Simulation summary

With r²SCAN, we obtain for the (11-20) surface plane of rhombohedral PtAg2Cu3 in R3m (6.8 Å slab) a work function of 4.4 eV.
Calculations on the (110) surface plane of tetragonal TiPt2Cu in P4/mmm (11.4 Å slab) with r²SCAN+SOC yield a work function of 4.8 eV.
With r²SCAN+rVV10, we obtain for the (100) surface plane of orthorhombic ZnTa2O6 (zinc tantalate) in Imm2 (8.4 Å slab) an IP of 7.2 eV.
With SevenNet-0 (machine-learned potential), we obtain for Ba8N4BrClI2 in P2/m an incompressibility of 37 GPa.
With GGA-PBEsol, we obtain for a Pb-for-vanadium substitution (Pb_V) in alpha-trizinc divanadate (1/4 substitution) (remark: doubtful: the moment doesn't fit the electron count, so bands are partly filled on this k-mesh) a net spin magnetic moment per cell of 0.533 Bohr magnetons and a maximum local spin moment of 0.122 Bohr magnetons.
With r²SCAN, we obtain for the (010) surface plane of monoclinic ordered In0.8Al0.2As0.6Sb0.4 in Cm (4.4 Å slab) a mean nearest-neighbor separation of 2.570 Å, a geometric slab thickness excluding atomic radii of 3.257 Å and a shortest interatomic distance d_min of 2.393 Å.
Calculations on Au substituting for Ni in LaNiCuGa in R3m (1 in 8) with PET-OMat-S (machine-learned potential) yield a substitution energy of -0.2 eV.
With r²SCAN, we obtain for monoclinic VCo3Ni2 in C2/m (remark: doubtful) a calculated energy gap of 0.0 eV.
Calculations on the (110) surface of Ta2Nb2CrN5 in I4mm (6.5 Å film) with HSE (remark: not the ground state; doubtful: this k-mesh is coarse for a metal) yield a work function of 2.6 eV.
With HSE, we obtain for a neutral As monovacancy (VAs) (site 4 of 7) in triclinic In3Ga3AlAs7 in P1 (28-atom host supercell, chemical potentials taken from the elemental phases) (remark: doubtful: it includes the strain energy of another functional's geometry) an energy of formation of 3.3 eV.
Calculations on the (101) surface plane of tetragonal TiNb4Ge3 in I4/mcm (9.0 Å slab) with r²SCAN yield a mean nearest-neighbor separation of 2.628 Å, a geometric slab thickness excluding atomic radii of 7.449 Å and a shortest interatomic distance d_min of 2.566 Å.
Calculations on monoclinic Ag7AuAlGeSb in Cm with HSE12s yield an atomic volume of 18 Å3/atom.
With DFT-LDA, we obtain for a neutral Mg monovacancy (VMg) (site 1 of 2) in rhombohedral Mg5ZnO6 in R32 (48-site supercell) (remark: doubtful: the moment doesn't fit the electron count, so bands are partly filled on this k-mesh) a net spin magnetic moment per cell of 1.5 Bohr magnetons and a maximum local spin moment of 0.202 Bohr magnetons.
Calculations on orthorhombic Nb9TeSe5 in Fmm2 with r²SCAN+D3(BJ) yield a calculated energy gap of 0.0 eV.
Calculations on a Nb-for-Ga substitution (NbGa) in chalcopyrite CGSe (1/10 substitution) with r²SCAN yield a net spin magnetic moment per cell of 2 Bohr magnetons and a maximum local spin moment of 1.321 Bohr magnetons.
With MACE-MPA-0+D3(BJ) (machine-learned potential), we obtain for orthorhombic Mg5BeNiO8 in Immm an incompressibility of 143 GPa.
With HSE, we obtain for a Sn-for-Pt substitution (SnPt) (next to 6 Te) in rhombohedral Pt2Te3 in R-3m (1/16 substitution) (remark: doubtful: it includes the strain energy of another functional's geometry) a substitution energy of 1.5 eV.
Calculations on an Au-for-Mg substitution (AuMg) in tetragonal ordered Mg0.5Cd0.5S in P-4m2 (1/8 substitution) with r²SCAN yield a substitution energy of 4.4 eV.
Experimentally, FeSeO3F (P21/c) has a = 4.956 Å (single crystal, 293 K, single-crystal diffraction, on the paper's own axes). Calculations on monoclinic FeSeO3F in P2_1/c with r²SCAN (remark: not the ground state) yield a lattice parameter along the a axis of 5.019 Å, a unit cell dimension b of 5.148 Å and a c-axis lattice parameter of 12.42 Å.
With HSE, we obtain for a neutral O interstitial in Al5AsSb4 in Imm2 (50-atom cell, from the pure elements) (remark: doubtful: it includes the strain energy of another functional's geometry) an energy of formation of -1.0 eV.
Calculations on Cs2IBr3 in Cm with GGA-PBEsol (remark: doubtful) yield an electron effective mass m* of 0.84 m0.
Calculations on an In-for-Si substitution (InSi) in hexagonal LaZnSi in P6_3/mmc (1/12 substitution) with HSE (remark: doubtful: it includes the strain energy of another functional's geometry) yield a substitution energy of 1.0 eV.
With r²SCAN+rVV10, we obtain for a sheet of monoclinic CrPS3Te in C2/m (2 ML) an IP of 6.1 eV.
Calculations on MnFe3B4 in Pc with MACE-MPA-0 (machine-learned potential) yield an isotropic shear modulus μ (Hill approximation) of 180.7 GPa, a VRH Young's modulus of 426.3 GPa, a max. Γ phonon freq. (computed cell) of 743.7 cm-1, an E_mix (ref. MnB and FeB, both I41/amd) of 9.216 meV/atom, a νH of 0.179 and a longitudinal sound speed in the polycrystalline material of 8.060 km s⁻¹.